Computed values

formula, space group, functional, result, expt.
praseodymium thulium sulfide (PrTmS3), P2_1/m, DFT-r2SCAN, average net Bader charge per Pr atom 1.97 e; average net Bader charge per Tm atom 1.98 e; average net Bader charge per S atom -1.32 e, -
SrZn2, P63/mmc, DFT-r2SCAN, mean atomic volume 22.2 Å^3/atom, SrZn2 (Imma): volume 24.28 Å³/atom (diffraction)
potassium rhodium zinc hydride (KRhZnH6), P312, DFT-HSE06, calculated bandgap 3.04 eV, -
ordered LaSe0.75S0.25, Pm-3m, r2SCAN+rVV10, modulus of elasticity in shear 36.6 GPa; tensile modulus 94.9 GPa; ν 0.30; ρ_calc 6.24 g/cm^3; bulk modulus B 78.4 GPa; universal elastic anisotropy index 3.4, -
Ti3Cu4Al2 intermetallic, P-3m1, DFT-r2SCAN, net spin moment 0.00 μB per atom, -
Zr4C2As, Cmcm, DFT-r2SCAN, zirconium 4d density of states at the Fermi energy per eV per zirconium atom 0.44; carbon 2p density of states at the Fermi energy per eV per carbon atom 0.062; arsenic 4s density of states at the Fermi energy per eV per arsenic atom 0.005; arsenic 4p density of states at the Fermi energy per eV per arsenic atom 0.032, -
NbMnCo4 intermetallic, F-43m, DFT-r2SCAN, m(Nb) -0.55 μ_B; m(Mn) 3.64 μ_B; m(Co) 1.73 μ_B, -
MgAl, Cmcm, DFT-r2SCAN, unscreened free-carrier plasma energy ħω_p 8.57 eV; lowest bare plasma energy over all polarisations 8.04 eV; energy of the lowest plasmon mode 13.29 eV; −ε_1/ε_2 at 633 nm 1.5; solar absorptance at zero transmittance 15 %; T_vis of a 10 nm film 14 %, -
MgPdAu intermetallic, Cm, DFT-r2SCAN, ρλ along the worst axis 22.3 ×10⁻¹⁶ Ω m², -
MgPd2Ag6 intermetallic, C2/m, DFT-r2SCAN, palladium 4d density of states at the Fermi energy per eV per palladium atom 0.20; silver 4d density of states at the Fermi energy per eV per silver atom 0.038, -
cesium indium germanide (CsInGe), P4/nmm, DFT-r2SCAN, indium 5s density of states at the Fermi energy per eV per indium atom 0.040; indium 5p density of states at the Fermi energy per eV per indium atom 0.081; germanium 4s density of states at the Fermi energy per eV per germanium atom 0.007; germanium 4p density of states at the Fermi energy per eV per germanium atom 0.38, -
mercury manganese sulfide (HgMn4S8), P-1, r2SCAN+rVV10, maximum spin moment within an atomic sphere 3.45 μ_B, -
scandium iron cobalt boride (ScFeCoB2), I-4m2, DFT-r2SCAN, Co-site V_zz 2.13 ×10²¹ V/m²; electric field gradient asymmetry η at the cobalt nucleus 0.00; Co quadrupolar coupling constant C_Q (absolute value) 21.6 MHz; highest ν_NQR(Co) 4.63 MHz; B-site V_zz 0.19 ×10²¹ V/m²; electric field gradient asymmetry η at the boron nucleus 0.94, -
strontium aluminum silicide (Sr2Al2Si), C2/m, DFT-r2SCAN, electronic DOS at the Fermi energy 0.27 per eV per atom, -
O'3-NaNiO2, C2/m, r2SCAN+U, hole effective mass at 2° from the a axis 1.2 m_0; hole effective mass along b 2.5 m_0; effective mass of holes at 2° to the ab-plane normal 13 m_0, -
lithium nickel oxide (Li4Ni5O10), P-1, r2SCAN+U, formation energy relative to the convex hull 17 meV per atom; ρ_calc 4.81 g/cm^3, -